DFT results

Within PET-OMAD-S (machine-learned potential), ordered In0.5Ga0.5N (space group P3m1) (-1.5% (11-20) biaxial strain) is found to have a cell volume per atom of 13.2 Å^3/atom.

γ-Co2SiO4 (uniaxial strain ∥ [001]: +2%) was studied in rigid-ion Morse (force field), where its cell volume per atom equals 9.8 Å^3/atom. Measurements on unstrained Co2SiO4 (Pnma) find a volume of 10.56 Å³/atom (300 K, diffraction).

Ru3NiRh2Al6 (space group Cmmm) was studied in r2SCAN, where its density of states within about 0.4 eV of the Fermi energy equals 0.384 states/eV per atom.

Rb2FBr (space group P4/mbm) (uniaxial strain ∥ [100]: +0.5%) was studied in MACE-MPA-0 (machine-learned potential), where its total energy per atom referenced to zero strain equals 0.067 meV atom⁻¹ and its axial stress under uniaxial loading (tensile positive) equals 0.135 GPa.

SbInSe2Te (space group R3m) was studied in PBE+D3 (remark: doubtful: the gap is so narrow that the bands may be crossed or inverted), where its calculated bandgap energy equals 0.11 eV.

Within PET-MAD-S 1.6 (machine-learned potential), NbN (space group P63mc) (pressurized to 9 GPa) is found to have a cell volume per atom of 12.5 Å^3/atom. Measurements on NbN (Fm-3m) at ambient pressure find a volume of 10.57 Å³/atom (diffraction).

Within PBE, ordered SrHf0.5Zr0.5O3 (space group Pmm2) (remark: doubtful: it includes the strain energy of another functional's geometry) is found to have a formation energy per atom of -3.47 eV atom⁻¹.

Within LDA, TiSiO4 (space group P-6m2) (+3% uniaxial strain along [1-100], other dimensions held) is found to have a total energy per atom referenced to zero strain of 9.045 meV atom⁻¹ and an axial stress under uniaxial loading (tensile positive) of 4.783 GPa.